How well do first-principles methods describe CrHP2O7·7H2O (P-1)?

Volume: lab: 8.91 Å³/atom (diffraction) | calculated: r2SCAN+U+rVV10 8.51 Å³/atom